## cubic ordered Sr0.5Ca0.5Cu (Fm-3m, No. 225)
DFT (PBEsol) results
bulk modulus B0: 38 GPa

## trigonal Ca2CuZn6 (P-3m1, No. 164)
SOGGA results
formation energy from the elements: -0.16 eV atom⁻¹

## rhombohedral BaB2HfO6 (R-3, No. 148), +2% strain applied along the [11-20] axis
AK13 results
calculated minimum direct energy gap: 5.624 eV

## Ta2NbPd (P4/mmm)
r2SCAN meta-GGA results
ρ_calc: 13.66 g cm⁻³
mean nearest-neighbour distance: 2.810 angstrom
length of lattice vector a: 4.519 angstrom
lattice parameter c: 3.342 angstrom
average Pd-site bond length (8 nearest neighbors): 2.810 angstrom

## Sn4GeSi3 (R3m), +2.25% shear strain between [1-100] and [0001]
r2SCAN meta-GGA results
frequency of the lowest Γ-point optical mode (negative values denote imaginary frequencies): 30.49 cm⁻¹

## tetragonal ordered In0.5Al0.5Sb0.25As0.75 (P-4m2, No. 115), -0.75% strain applied along the [001] axis
DFT-LDA results
mean atomic volume: 26.1 Å³/atom

## BaMo2O4 (Cmcm)
HSE06 hybrid DFT results
formation energy from the elements: -1.79 eV atom⁻¹

## tetragonal indium phosphide (P4_2/mnm, No. 136)
PET-OMat-S (machine-learned potential) results
remark: without LO-TO splitting
maximum zone-center phonon frequency (no LO-TO splitting): 333 cm⁻¹
experiment: InP (F-43m): highest zone-centre phonon = 304 cm⁻¹ (at room temperature, by Raman scattering, on a single crystal)